Calculated properties

LaTaO4 in P-4m2, at 4.5 GPa by CHGNet 0.3.0 (machine-learned potential) => volume 12.3 A^3/atom; vs expt.: LaTaO4 (Cmc21) at ambient pressure: volume 13.72 Å³/atom (diffraction)
NaCl-type hafnium carbide, -1% biaxial strain in the (110) plane by optB88-vdW => volume 12.4 A^3/atom
orthorhombic Pt$_{2}$NiGe$_{2}$ in Amm2, at 2.5 GPa by DFT (r2SCAN) => volume 14.9 A^3/atom
rhombohedral Zr$_{3}$CN in R-3, -3% biaxial strain in the (0001) plane by DFT (PBEsol) => volume 14.0 A^3/atom
orthorhombic ordered Sn$_{0.5625}$Si$_{0.4375}$ in Cmm2, +1.6% biaxial strain in the (001) plane by DFT (PBEsol) => volume 28.1 A^3/atom
monoclinic InGa$_{2}$N$_{3}$ in Cm, -2% biaxial strain in the (001) plane by DFT (PBEsol) => volume 12.4 A^3/atom
orthorhombic MgSnSiO$_{5}$ in Amm2, +2.4% uniaxial strain along [001] by r2SCAN+SOC => volume 11.2 A^3/atom
hexagonal La$_{3}$Ag$_{3}$Si$_{2}$Ge in P-6, -0.5% biaxial strain in the (0001) plane by PET-OMAD-S (machine-learned potential) => volume 21.8 A^3/atom
Hf2VTiO8 in C222 by MACE-MPA-0 (machine-learned potential) => volume 12.9 A^3/atom
rhombohedral ordered GaAs$_{0.4}$Sb$_{0.6}$ in R3m by DFT (PBE) => volume 27.5 A^3/atom
trigonal VSnS$_{4}$ in P3m1, -1.5% biaxial strain in the (0001) plane by PBE+D3(BJ) => volume 19.4 A^3/atom
perovskite rubidium manganese fluoride by PBE+U => volume 16.1 A^3/atom
orthorhombic MnRu$_{3}$ in Cmmm by DFT (PBE) => volume 13.9 A^3/atom
cubic ordered PbHf$_{0.5}$Ti$_{0.5}$O$_{3}$ in Fm-3m, +0.75% biaxial strain in the (001) plane by DFT (r2SCAN) => volume 13.1 A^3/atom
rhombohedral Hf$_{3}$Au$_{4}$ in R-3 by SevenNet-0 (machine-learned potential) => volume 19.4 A^3/atom
Ta-Mo-Ru-Co compound TaMoRu3Co3 in Pm by DFT (r2SCAN) => volume 12.9 A^3/atom
rhombohedral ordered Ge$_{0.375}$Si$_{0.625}$ in R3m by DFT (PBE) => volume 21.6 A^3/atom
monoclinic ordered W$_{0.75}$Mo$_{0.25}$O$_{3}$ in Cm, +1.2% uniaxial strain along [100] by DFT (r2SCAN) => volume 14.1 A^3/atom
β-pyrochlore CsOs$_{2}$O$_{6}$ by rev-vdW-DF2 => volume 14.6 A^3/atom
hawleyite (cadmium sulfide), +1% uniaxial strain along [111] by AM05 => volume 25.4 A^3/atom; vs expt.: unstrained CdS (F-43m): volume 24.81 Å³/atom (diffraction)
vanadium dioxide(R) by rev-vdW-DF2 => volume 9.8 A^3/atom; vs expt.: volume 9.77 Å³/atom (diffraction)
hexagonal ordered Si$_{0.5}$Ge$_{0.5}$ in P6$_{3}$/mmc by DFT (r2SCAN) => volume 17.8 A^3/atom
rhombohedral Hf$_{3}$Nb$_{3}$SnSb in R3 by DFT (PBEsol) => volume 19.4 A^3/atom
o-hafnium oxide in Pca2$_{1}$, -2.4% biaxial strain in the (001) plane by RPBE => volume 11.1 A^3/atom; vs expt.: unstrained HfO2 (P21/c): volume 11.53 Å³/atom (diffraction)
tetragonal NaSr$_{2}$SiI in P4mm by PET-OMat-S (machine-learned potential) => volume 44.0 A^3/atom
monoclinic ordered GeSn$_{1.5}$Si$_{0.5}$N$_{4}$ in Pm, -1.5% biaxial strain in the (100) plane by DFT (r2SCAN) => volume 13.9 A^3/atom
NaLiTa2Se6 in R3 by MACE-MPA-0 (machine-learned potential) => volume 24.0 A^3/atom
GaAl3N4 in P3m1 by WC => volume 10.8 A^3/atom
tetragonal ordered HgSe$_{0.25}$Te$_{0.75}$ in P-4m2 by Stillinger-Weber (force field) => volume 32.3 A^3/atom
tetragonal tellurium diiodide (TeI$_{2}$) in P4$_{2}$/mnm, at 0.5 GPa by r2SCAN+D3(BJ) => volume 46.6 A^3/atom
tetragonal YBiSbO$_{4}$Br in I4/mmm by DFT (PBEsol) => volume 16.4 A^3/atom
trigonal In$_{3}$P$_{2}$As in P3m1 by DFT (LDA) => volume 25.4 A^3/atom